HSE06 hybrid DFT predicts that the (101) surface of RbCaCl3 in P4/mbm (4.4 Å film) has a surface energy of 0.16 J/m^2.
DFT (PBEsol) gives NpPd2Si2 in I4/mmm (remark: not the ground state) a lattice constant a of 4.017 Å and a c of 10.24 Å.
HISS predicts that an Ir4CuAl5(110) slab in P4/mmm, no. 123 (8.4 Å thick film) has a DOS within ~0.2 eV of E_F of 0.295 states/eV per atom.
HSE06 hybrid DFT gives Fe incorporated on the vanadium sublattice (Fe_V) (site 4 of 4) in V15Ru in Pm-3m, no. 221 (1-in-30 replacement) (remark: doubtful: it includes the strain energy of another functional's geometry) a substitutional energy of 0.51 eV.
r2SCAN meta-GGA gives a neutral native Si interstitial (Si_i) in La2Rh3GaSi4 in P-4m2, no. 115 (30-atom host supercell, chemical potentials taken from the elemental phases) a defect formation energy of 1.49 eV.
PBEsol+D3(BJ) gives a BaSrTe2(11-20) slab in R3m, no. 160 (9.4 Å thick film) (remark: doubtful: it includes the strain energy of another functional's geometry) a surface energy of 0.77 J/m^2.
r2SCAN meta-GGA predicts that N incorporated on the C sublattice (N_C) in 211 MAX phase Ta2AlC (1-in-8 replacement) has a lattice constant a of 3.069 Å, a c of 13.94 Å, a mean dopant–neighbour distance over the 6 closest atoms of 2.178 Å and a relative change in volume per atom of -0.329 %.
rVV10 gives TeO3 in C2/m a cell volume per atom of 14.2 Å3/atom. In the lab, TeO3 (R-3c) shows a volume of 11.27 Å³/atom (diffraction).